Within r2SCAN, the GeSiO4(001) surface [No. 13] (film thickness 4.7 Å) is found to have an E_vac − E_VBM of 8.33 eV.
the GeSi2(010) surface [No. 12] (7.8 Å layer with hydrogen surface passivation) was studied in PBE0@PBE, where its E_vac − E_VBM equals 5.38 eV.
Within LDA, a sheet of AlSe [C2/m] (3 layers) is found to have an E_vac − E_VBM of 5.10 eV.
Within PBE, a sheet of ZnSnBr6 is found to have an E_vac − E_VBM of 7.05 eV.
the SnGeO4(010) surface [No. 65] (film thickness 10.0 Å) was studied in PBE, where its E_vac − E_VBM equals 7.16 eV.
Within HSE06@PBE, a sheet of Sn2SSe3 [No. 8] (1-layer slab) (remark: doubtful) is found to have an E_vac − E_VBM of 6.49 eV.
A sheet of BiSbTe3 [No. 11] (number of layers: 2) was studied in PBE+D3(BJ), where its E_vac − E_VBM equals 4.79 eV.
A sheet of InGaSSe [No. 160] (number of layers: 2) was studied in PBE+D3 (remark: doubtful), where its E_vac − E_VBM equals 6.17 eV.
Within LDA, the hafnium titanate(110) surface [No. 141] (film thickness 9.5 Å) is found to have an E_vac − E_VBM of 7.65 eV.
A (001) film of lithium bromide (thickness ~14 Å, Ag replacing the outermost Li atoms) was studied in HSE06@PBE, where its E_vac − E_VBM equals 5.75 eV.
Within r2SCAN, a sheet of molybdite (molybdenum trioxide) (1-layer slab) is found to have an E_vac − E_VBM of 8.86 eV. When MoO3 (Pnma) is measured, the ionisation energy is 9.5 eV.
the Zn2SSe(010) surface [No. 26] (film thickness 20.5 Å) was studied in PBE0@PBE, where its E_vac − E_VBM equals 6.82 eV.
the disilicon dinitride oxide(010) surface [No. 36] (film thickness 8.3 Å) was studied in PBE, where its E_vac − E_VBM equals 6.55 eV.
Within PBE, the (100) surface of AlVO4 [I-4m2] (7.4 Å film) is found to have an E_vac − E_VBM of 8.02 eV.
A sheet of W2Mo2S5Se3 [Cm] (2 layers) was studied in PBE (remark: doubtful), where its E_vac − E_VBM equals 4.89 eV.
Within SCAN, the gallium phosphide(110) surface (film thickness 3.8 Å) is found to have an E_vac − E_VBM of 5.85 eV. Experiment gives the (110) surface of GaP (F-43m) an ionisation energy of 6.01 eV ((110) face).
Within PBE, the InGaO3(0001) surface [No. 148] (film thickness 9.4 Å) is found to have an E_vac − E_VBM of 6.35 eV.
A sheet of rhombohedral tungsten disulfide (1-layer slab) was studied in PBE+D3(BJ), where its E_vac − E_VBM equals 5.69 eV. Experimentally, WS2 (R3m) has an ionisation energy of 5.74 eV (film, 1 layer).
A sheet of Mo2S3Se [No. 8] (1-layer slab) was studied in LDA (remark: doubtful), where its E_vac − E_VBM equals 6.25 eV.
A sheet of SnSSe [No. 156] (number of layers: 4) was studied in r2SCAN+D3(BJ) (remark: doubtful), where its E_vac − E_VBM equals 6.52 eV.
Within PBEsol, the germanium(111) surface (6.7 Å layer with hydrogen surface passivation) is found to have an E_vac − E_VBM of 4.65 eV.
A sheet of BiSbSTe2 was studied in optB88-vdW, where its E_vac − E_VBM equals 5.31 eV.
Within PBEsol+D3, the silicon carbide(100) surface [No. 51] (film thickness 9.0 Å) is found to have an E_vac − E_VBM of 4.34 eV. In the lab, SiC (cubic, F-43m) shows an ionisation energy of 7 eV (photoemission threshold).
A sheet of CdMnCl4 [No. 12] (number of layers: 2) was studied in rev-vdW-DF2, where its E_vac − E_VBM equals 6.54 eV.
the yttrium orthoaluminate(11-20) surface [No. 167] (film thickness 10.5 Å) was studied in LDA, where its E_vac − E_VBM equals 6.82 eV.
A sheet of Hf3S4Se2 [No. 8] (1-layer slab) was studied in HSE06@PBE, where its E_vac − E_VBM equals 6.36 eV.
Within HSE06@PBE, the MgPbSSe(11-20) surface [No. 160] (film thickness 8.1 Å) is found to have an E_vac − E_VBM of 5.70 eV.
Within SCAN, the (010) surface of Al2Se3 [Cc] (10.0 Å film) is found to have an E_vac − E_VBM of 6.20 eV.
the AlGaMgO4(11-20) surface [No. 160] (film thickness 7.9 Å) was studied in PBEsol, where its E_vac − E_VBM equals 5.80 eV.
Within PBEsol+D3(BJ), the CdZnS2(11-20) surface [No. 160] (film thickness 8.0 Å) is found to have an E_vac − E_VBM of 6.07 eV.
The (11-20) surface of CsKBr2 [R-3m] (9.9 Å film) was studied in HSE06, where its E_vac − E_VBM equals 6.23 eV.
Within PBE+D3(BJ), the Li2HCl(10-10) surface [No. 166] (film thickness 4.8 Å) is found to have an E_vac − E_VBM of 5.41 eV.